Al3In2GaSe6Te3, sheet | HSE06 | theoretical energy band gap: 1.26 eV
VO2 [I4/m, tetragonal], at 10 gigapascals | PBEsol | magnetic moment per atom: 0.33 Bohr magnetons per atom
Ba3ZrTi2O9 [Cmm2], +0.8% biaxial strain in the (100) plane | PBEsol | theoretical energy band gap: 2.09 eV
WTiS2Se2 [P3m1, trigonal] | rev-vdW-DF2 | density of states N(E) averaged over approximately E_F ± 0.2 eV: 0.324 states/eV per atom
PbGeSe2 [P4mm, tetragonal] | PBEsol0 | theoretical direct gap E_g,dir: 1.671 eV
MgGeO3 [R32, rhombohedral], under biaxial strain of +1.6% in the (11-20) plane, other dimensions fixed | HSE06@PBE | theoretical energy band gap: 4.56 eV; vs experiment: unstrained MgGeO3 (Pbca): optical gap 5.68 eV (polycrystal, 295 K, diffuse reflectance)
Ga3PAs2 [Cm, monoclinic], Cm ordered phase, 50% dissimilar pairs | PET-OMat-S (machine-learned potential) | relative energy taking the Cm atomic ordering with 44% unlike-species pairs as zero: -1.761 meV atom⁻¹
InAlPAs [Pmm2, orthorhombic], under biaxial strain of +2.4% in the (001) plane, other dimensions fixed | PBE | average nearest-neighbor distance: 2.518 Å | shortest P–X distance (X in the first shell): 2.464 Å | first-shell P bond distance (max.): 2.619 Å
WC-type MoP | vdW-DF-cx | density of states N(E) averaged over approximately E_F ± 0.2 eV: 0.388 states/eV per atom | mean magnitude of the group velocity on the Fermi surface: 6.233 10⁵ m/s
InGaSSe [P3m1, trigonal] | PBE+D3(BJ) | lattice parameter a: 3.811 Å | c lattice constant: 15.99 Å | calculated density: 4.880 g cm⁻³ | average nearest-neighbor distance: 2.510 Å
Ni2AuSn [Fm-3m] | r2SCAN | lowest Γ-point phonon frequency excluding acoustic modes (imaginary reported as negative): 131.8 cm-1
α-quartz SiO2 [P3221], +1.2% biaxial strain in the (0001) plane | PBEsol | cell volume per atom: 13.2 A^3/atom; vs experiment: unstrained SiO2 (P3121): volume 12.58 Å³/atom (diffraction)
NaLiCl2 [P4/mmm, tetragonal], (001) biaxial strain, ε = -3% | PET-MAD-S 1.6 (machine-learned potential) | E_strain: 8.836 meV atom⁻¹ | mean in-plane stress σ_∥ (positive = tensile): -2.601 GPa
ScGaAl2N4 [Pm, monoclinic], (001) biaxial strain, ε = +1.6% | GW (G0W0 from PBE) | theoretical direct gap E_g,dir: 4.292 eV
hexagonal GeSb4Te7 [P-3m1], +1% biaxial strain in the (0001) plane | rev-vdW-DF2 | (0001) out-of-plane strain: -1.101 %
Cd2SeTe [P3m1, trigonal] | SevenNet-l3i5 (machine-learned potential) | G_VRH: 11.97 GPa | aggregate Young's modulus Y (VRH): 32.42 GPa | elastic stiffness c11: 53.56 GPa | elastic stiffness c12: 32.05 GPa | elastic stiffness c13: 24.80 GPa | elastic stiffness c33: 62.70 GPa
GeSe, ultrathin sheet | HSE06 | theoretical energy band gap: 1.25 eV
gamma-TiCu [P4/nmm] | r2SCAN | density of states N(E) averaged over approximately E_F ± 0.2 eV: 0.580 states/eV per atom | mean magnitude of the group velocity on the Fermi surface: 3.894 10⁵ m/s
Al4PAs3 [Cm], -2.25% biaxial strain in the (001) plane | PBEsol (remark: without LO-TO splitting) | ω_max(Γ): 420 cm-1
HfZr2GeO8 [Pmm2] | r2SCAN | theoretical energy band gap: 1.41 eV
Ba2SnTiO6 [Fm-3m], -2% uniaxial strain along [110] | PET-MAD-S 1.6 (machine-learned potential) | cell volume per atom: 13.3 A^3/atom
ZrTaNb2N4 [P3m1, trigonal], (0001) biaxial strain, ε = -1.2% | SevenNet-l3i5 (machine-learned potential) | cell volume per atom: 11.0 A^3/atom
In2GaAlSb4 [Cm, monoclinic] | SevenNet-0 (machine-learned potential) | compression modulus: 39 GPa
GeSi3O8 [C2, monoclinic], -1% strain applied along the [010] axis | RPBE | hole conductivity effective mass (directional harmonic mean): 2.450 m0 | E_strain: 0.382 meV atom⁻¹ | tension-positive uniaxial stress: -0.499 GPa